DFT results

| compound | symmetry | case | functional | ionisation energy [eV] | expt. |
|---|---|---|---|---|---|
| monoclinic ordered In0.25Al0.5Ga0.25As0.75Sb0.25 (010) | No. 8 | 8.3 Å film | PBEsol | 5.0 | - |
| wurtzite MgTe (10-10) | - | 4.0 Å film | LDA | 6.1 | - |
| monoclinic hafnium zirconium selenide (Hf2ZrSe6) | No. 12 | sheet, 1 layer | HSE06@PBE | 5.9 | - |
| α-SnSe | - | sheet, 3 layers | LDA | 4.6 | SnSe (orthorhombic (GeS-type, Pnma)): ionisation energy = 4.92 eV ((100) face, XPS secondary cut-off) |
| trigonal Al2 B1 In1 P4 (11-20) | No. 156 | 3.8 Å film | r2SCAN | 5.3 | - |
| trigonal Ge2 Si1 (11-20) | No. 156 | 4.0 Å film, hydrogen-capped | HSE06@PBE | 5.4 | - |
| tetragonal titanium vanadium oxide (TiVO4) | No. 119 | (100) surface plane, 7.5 Å film | r2SCAN | 4.8 | - |
| orthorhombic Ge1 Si5 (100) | No. 44 | 5.8 Å film, hydrogen-capped | PBE | 4.7 | - |
| orthorhombic S1 Se1 Sn1 (110) | No. 74 | 5.3 Å film | LAK | 6.0 | - |
| stishovite (SiO2) | P42/mnm | (001) surface, 6.7 Å film | PBE+D4 | 7.0 | SiO2 (amorphous): ionisation energy = 9.4 eV |
| rhombohedral ordered In0.5Al0.5N (11-20) | No. 160 | 8.3 Å film | r2SCAN | 5.2 | - |
| anhydrite (CaSO4) | No. 63 | (001) surface plane, 14.0 Å film | HSE06 | 8.4 | - |